According to rev-vdW-DF2, Ag2SbF8 [C2/m] has a ΔEf of -1.79 eV/atom.
At the PBEsol level, Ni8CuRhAl10 [I4/mmm] shows an electronic density of states near the Fermi level (within about 0.4 eV) of 0.424 states/eV per atom.
At the r2SCAN level, Cd2Hf7O16 [R-3] shows a me* of 0.53 m₀.
At the MACE-MPA-0 (machine-learned potential) level, Co2Ag3Al3 [P4/mmm] (external pressure of 7.5 GPa) shows an atomic volume of 13.8 A^3/atom.
According to PET-OMat-S (machine-learned potential), orthorhombic barium disilicide [Pnma] (external pressure of 6 GPa) has an atomic volume of 25.4 A^3/atom. In experiments on BaSi2 (Pnma) at ambient pressure, the volume is 29.03 Å³/atom (diffraction).
According to PBEsol, MnFeF6 [R-3] (remark: not the ground state) has an elastic stiffness c13 of 7.46 GPa, an elastic stiffness c33 of 75.82 GPa, an elastic stiffness c44 of 19.78 GPa, a highest spin magnetic moment among all atomic sites of 3.630 μB, a Poisson's ratio νH in the Hill approximation of -0.068 and a longitudinal acoustic velocity (polycrystalline average) of 3.686 km/s.
At the MGGAC level, In4SeS3 [Cm] shows a me* of 0.21 m₀.
At the MACE-MPA-0 (machine-learned potential) level, In6NSb2PAs2 [Cm] shows an atomic volume of 28.3 A^3/atom.